DFT results

formula & space group & case & functional & remark & enthalpy of formation [eV per atom] & experiment \\
\hline
monoclinic TaNbAs$_{2}$ & Pm & - & PET-OMAD-S (machine-learned potential) & - & -0.01 & - \\
trigonal TaVC & P3m1 & - & r2SCAN & - & -0.61 & - \\
monoclinic Sn$_{3}$SeTe$_{2}$ & C2/m & - & PBEsol & - & -0.35 & - \\
V2WMoTe8 & P-6m2 & - & rev-vdW-DF2 & - & -0.22 & - \\
TiWCo4 & R-3m & - & PBEsol & - & -0.18 & - \\
tetragonal SrPbTiSnO$_{6}$ & P4mm & - & PBE & doubtful: it includes the strain energy of another functional's geometry & -2.21 & - \\
rhombohedral cadmium metasilicate & R32 & - & MACE-MPA-0 (machine-learned potential) & - & -1.94 & CdSiO3 (phase not stated): formation enthalpy = -1189 kJ/mol (298 K) \\
hexagonal Mn$_{3}$Ni$_{3}$GeP$_{2}$ & P$\bar{6}$ & - & SevenNet-l3i5 (machine-learned potential) & - & -0.50 & - \\
monoclinic Ca$_{2}$BiTaO$_{6}$ & P2$_{1}$/c & - & r2SCAN & - & -2.69 & - \\
Nb2TaN3 & P-6m2 & - & PBEsol & - & -1.37 & - \\
monoclinic W$_{3}$MoSe$_{2}$Te$_{6}$ & Pm & - & LDA & doubtful: it includes the strain energy of another functional's geometry & -0.22 & - \\
Zr2Au & I4/mmm & - & PBE & - & -0.43 & - \\
tetragonal tantalum tetratelluride & P4/mcc & - & PBE & - & -0.23 & - \\
tetragonal LISe & P$\bar{4}$m2 & - & LDA & - & -0.87 & - \\
MgSnZn2O4 & P3m1 & - & WC & doubtful: it includes the strain energy of another functional's geometry & -1.62 & - \\
HfZr3O8 & Pmm2 & - & SevenNet-l3i5 (machine-learned potential) & - & -3.35 & - \\
trigonal yttrium monoaluminate & P3m1 & - & PBEsol & - & -3.08 & YAlO3 (perovskite, Pnma): formation enthalpy = -1813.4 kJ/mol (298 K) \\
tetragonal Sr$_{3}$Co$_{2}$O$_{5}$Br$_{2}$ & I4/mmm & - & PBEsol & - & -1.98 & - \\
orthorhombic Ba$_{2}$TiPbO$_{6}$ & Amm2 & - & MACE-MPA-0+D3(BJ) (machine-learned potential) & - & -2.60 & - \\
trigonal GeBi$_{4}$Te$_{7}$ & P$\bar{3}$m1 & - & rev-vdW-DF2 & - & -0.20 & formation enthalpy = -231.7 kJ/mol (powder, 298 K, EMF of concentration cells) \\
monoclinic YLuSi$_{2}$O$_{7}$ & C2/m & - & revTPSS & doubtful: it includes the strain energy of another functional's geometry & -3.29 & - \\
trigonal Ta$_{3}$Co$_{2}$NiSi$_{3}$ & P3m1 & - & PBEsol & doubtful: it includes the strain energy of another functional's geometry & -0.35 & - \\
monoclinic PtMoS$_{4}$ & P2/m & - & vdW-DF-cx & - & -0.56 & - \\
monoclinic MgZn$_{2}$O$_{3}$ & C2/m & C2/m ordering, 44% unlike pairs & PBEsol & - & -1.83 & - \\